DD-r2SCANH run on Al3BN2P2 (#115), Va_N^{×} defect, calculated in a cell of 64 atoms (remark: doubtful: the result may have an error that comes from the set-up or the analysis) finished: largest spin moment on one atom = 0.070 μB
HISS run on SrRh2O6 (P-31m) finished: largest spin moment on one atom = 0.835 μB
DD-RSH-CAM run on NaLiH2S2 (C2), As substituting for S, 1 in 8 (remark: doubtful: the result may have an error that comes from the set-up or the analysis) finished: largest spin moment on one atom = 0.100 μB
HSE run on PtEuGe3 (#107) finished: largest spin moment on one atom = 6.944 μB
GGA-PBEsol run on perovskite CrInO3 (remark: not the ground state) finished: largest spin moment on one atom = 2.497 μB; vs measured: ordered moment = 2.5 μB (for Cr, at 1.5 K, by neutron diffraction, on a polycrystal)
HSE run on wurtzite AlN (P63mc), Ir substituting for Al, 1 in 24 (remark: doubtful: differences from other cells or methods may come from unequal k-meshes, smearings or other settings) finished: largest spin moment on one atom = 0.960 μB
r²SCAN run on orthorhombic MgSiN2, Nb_Si defect, 1 out of 8 (remark: doubtful: differences from other cells or methods may come from unequal k-meshes, smearings or other settings) finished: largest spin moment on one atom = 0.481 μB
HSE run on TiMn2S6 (C2/m), sheet, 2 layers finished: largest spin moment on one atom = 3.358 μB
HSE run on Co2Sr3O4Cl2, (101)-cut slab, thickness ~8 Å, Fe replacing the outermost Co atoms finished: largest spin moment on one atom = 3.399 μB
HSE run on Rh2O3(II)-type Al2O3, Mo_Al defect, 6.25% Mo doping (remark: doubtful: differences from other cells or methods may come from unequal k-meshes, smearings or other settings) finished: largest spin moment on one atom = 1.838 μB
r²SCAN run on Cs3SO4F (#215), O_i^{×} defect, calculated in a cell of 36 atoms (remark: doubtful: differences from other cells or methods may come from unequal k-meshes, smearings or other settings) finished: largest spin moment on one atom = 1.545 μB
MS0 run on In2CrTeO8 (Cmmm) finished: largest spin moment on one atom = 2.029 μB
DFT-LDA run on MnLa2MgO6 (#148) finished: largest spin moment on one atom = 2.837 μB
HLE16 run on (100)-oriented NiCuSrF6 surface (#5), 5.4 Å thin film finished: largest spin moment on one atom = 1.619 μB
BEEF-vdW run on BaSr3O4 (Pm-3m), P substituting for O (next to 6 Sr), 1 in 16 (remark: doubtful: differences from other cells or methods may come from unequal k-meshes, smearings or other settings) finished: largest spin moment on one atom = 0.287 μB
r²SCAN run on PtCuF6 (#2) finished: largest spin moment on one atom = 0.782 μB
DD-RSH-CAM run on rhombohedral YOCl, Te_Cl defect, 1 out of 8 (remark: doubtful: differences from other cells or methods may come from unequal k-meshes, smearings or other settings) finished: largest spin moment on one atom = 0.638 μB
SOGGA11 run on Ca3CePd4 (P4/mmm) finished: largest spin moment on one atom = 0.218 μB
TASK run on Na3PuO4 (Fmmm) finished: largest spin moment on one atom = 3.647 μB
HSE run on InCuGeO4 (#9), Cr_Ge defect, 1 out of 4 (remark: doubtful: differences from other cells or methods may come from unequal k-meshes, smearings or other settings) finished: largest spin moment on one atom = 1.698 μB
GGA-PBEsol run on (110)-oriented CrSr2BaF8 surface (#2), 3.5 Å thin film finished: largest spin moment on one atom = 3.153 μB
r²SCAN run on ZrCuF6 (#12) finished: largest spin moment on one atom = 0.829 μB
GGA-PBEsol run on MnLi2F5 (#15) finished: largest spin moment on one atom = 3.312 μB
HSE run on Zn7V (#225), Cr_V defect, 1 out of 4 finished: largest spin moment on one atom = 3.593 μB
GGA-PBEsol run on Bi2O2Se (#139), Zn_Bi defect, 1 out of 10 finished: largest spin moment on one atom = 0.172 μB
GGA-PBEsol run on (11-20)-oriented FeSrO6I surface (#149), 5.2 Å thin film (remark: not the ground state; doubtful: two programs disagree under PBEsol) finished: largest spin moment on one atom = 0.638 μB
r²SCAN run on Na2CrF4 (P21/c), (010) surface, 14.0 Å film finished: largest spin moment on one atom = 3.265 μB
GGA-PBEsol run on (110)-oriented Cu3Ag2F8 surface (#12), 5.1 Å thin film finished: largest spin moment on one atom = 0.680 μB
r2SCAN+rVV10 run on Cu2CoBr4 (I-42m) finished: largest spin moment on one atom = 2.463 μB
HISS run on CsVMo2O8, (10-10) film, about 15 Å thick, with W for the outermost Mo finished: largest spin moment on one atom = 1.570 μB
HISS run on VOBr2 (#71) finished: largest spin moment on one atom = 0.900 μB
r2SCAN+rVV10 run on PdCo (#156) finished: largest spin moment on one atom = 2.179 μB; vs measured: PdCo (phase not stated): ordered moment = 1.97 μB (for Co, neutron diffraction)